## PbSe0.486Po0.514 (Fm-3m), random alloy
r²SCAN+rVV10 results
volume: 33 Å³/atom

## MnSe2 (R-3m)
r²SCAN+rVV10 results
volume: 21 Å³/atom
experiment: MnSe2 (Pa-3): volume = 22.02 Å³/atom (diffraction)

## Sn0.119Ge0.881O2 (P42/mnm), random alloy
r²SCAN results
volume: 10 Å³/atom

## Nb3Te3Se (P63/m), random-alloy phase
r²SCAN+rVV10 results
volume: 25 Å³/atom

## BPxAs1−xO4 (x = 0.762) (I-4), random-alloy phase
r²SCAN results
volume: 11 Å³/atom

## GdAlxGa1−xO3 (x = 0.5) (Pnma), random-alloy phase
r²SCAN results
volume: 11 Å³/atom

## YxSn1−xMgCu4 (x = 0.75) (F-43m), random-alloy phase
r²SCAN results
volume: 15 Å³/atom

## ZnGeAsP (I-42d), random alloy
r²SCAN results
volume: 21 Å³/atom

## ErCoC2 (Amm2)
r²SCAN results
volume: 12 Å³/atom

## Sr3In2Bi4 (C2/c)
r²SCAN+rVV10 results
volume: 36 Å³/atom

## NixCu1−xWO4 (x = 0.375) (P2/c), random-alloy phase
r²SCAN+U results
volume: 11 Å³/atom

## PbxMn1−xS (x = 0.25) (Fm-3m), random-alloy phase
r²SCAN+rVV10 results
volume: 20 Å³/atom

## Ca2BiPtO6 (P21/c)
r²SCAN results
volume: 13 Å³/atom

## La3Ta0.2Sb0.8O7 (Cmcm), random-alloy phase
r²SCAN results
volume: 15 Å³/atom

## B1 HfC
r²SCAN results
volume: 12 Å³/atom

## CrNpSe4 (P2/m)
r²SCAN+rVV10 results
volume: 25 Å³/atom